With PBE0-1/3, we obtain for a Se_Si center in zinc orthosilicate-II (1 in every 6 substituted) a computed maximum gap around the Fermi energy of 3.924 eV and a computed E_LUMO − E_HOMO of 3.924 eV. In experiments on undoped Zn2SiO4 (willemite, R-3), the band gap is 5.4 eV.
With DFT (r2SCAN), we obtain for ZnMoO₄ (zinc molybdenum oxide) (P2/c) a computed maximum gap around the Fermi energy of 2.527 eV and a computed E_LUMO − E_HOMO of 2.527 eV. As measured, it has a band gap of 3.22 eV (wolframite).
Calculations on an Al_Mg center in Mg₆SiO₈ (Fm3̄m) (1 in every 12 substituted) with DFT-PBEsol yield a computed maximum gap around the Fermi energy of 4.504 eV and a computed E_LUMO − E_HOMO of 0.000 eV.
With TASK, we obtain for Hg₃Cs₂I₈ (Cm) a computed maximum gap around the Fermi energy of 2.646 eV and a computed E_LUMO − E_HOMO of 2.646 eV.
Calculations on In4GaAl2As7 (R3m) with r²SCAN0 yield a computed maximum gap around the Fermi energy of 1.549 eV and a computed E_LUMO − E_HOMO of 1.549 eV.
Calculations on β-Si3N4 (P63/m) with B3PW91 yield a computed maximum gap around the Fermi energy of 6.153 eV and a computed E_LUMO − E_HOMO of 6.153 eV. In experiments on Si3N4 (amorphous), the band gap is 5.0 eV (approximate value).
Calculations on BaSnF6 (Fm-3m) with hybrid DFT (HSE06) yield a computed maximum gap around the Fermi energy of 8.130 eV and a computed E_LUMO − E_HOMO of 8.130 eV.
Calculations on Sb₄O₅Br₂ (P2₁/c) with DFT (r2SCAN) yield a computed maximum gap around the Fermi energy of 2.709 eV and a computed E_LUMO − E_HOMO of 2.709 eV. Measurements on it find a band gap of 3.4 eV (powder, UV-vis absorption edge).
Calculations on MnUO₄ (Imma) with DFT-PBEsol yield a computed maximum gap around the Fermi energy of 0.294 eV and a computed E_LUMO − E_HOMO of 0.000 eV.
Calculations on an Al_B⁰ center in Al₂InBP₄ (Cm) (cell size N_atoms = 32) with DFT-PBEsol yield a computed maximum gap around the Fermi energy of 0.491 eV and a computed E_LUMO − E_HOMO of 0.491 eV.
With hybrid DFT (HSE06), we obtain for a V_Rb⁰ center (7-fold site) in Rb₂TeSe₂ (Cc) (cell size N_atoms = 30) (remark: doubtful: the run may have ended in a false, metastable or unconverged electronic or spin state) a computed maximum gap around the Fermi energy of 0.666 eV and a max. atomic spin moment ms of 0.257 μ_B.
Calculations on a S_Se⁰ center (site 1 of 3) in ordered Cd₀.₅Hg₀.₅S₀.₂₅Se₀.₇₅ (P3m1) (cell size N_atoms = 32) with hybrid DFT (HSE06) yield a computed maximum gap around the Fermi energy of 0.588 eV and a computed E_LUMO − E_HOMO of 0.588 eV.
With LC-ωPBE, we obtain for ZnLaPS (R3̄m) a computed maximum gap around the Fermi energy of 5.338 eV and a computed E_LUMO − E_HOMO of 5.338 eV.
Calculations on ordered Ge₀.₅Si₀.₅O₂ (P2₁/c) with WC yield a computed maximum gap around the Fermi energy of 3.083 eV and a computed E_LUMO − E_HOMO of 3.083 eV.
With HLE17, we obtain for a V_B⁰ center in MgBa₂B₂S₆ (C2/m) (cell size N_atoms = 33) a computed maximum gap around the Fermi energy of 1.716 eV and a computed E_LUMO − E_HOMO of 0.759 eV.
Calculations on MoO₂ (molybdenum(IV) oxide) (Fm3̄m) with DFT (r2SCAN) yield a computed maximum gap around the Fermi energy of 1.334 eV and a computed E_LUMO − E_HOMO of 1.334 eV.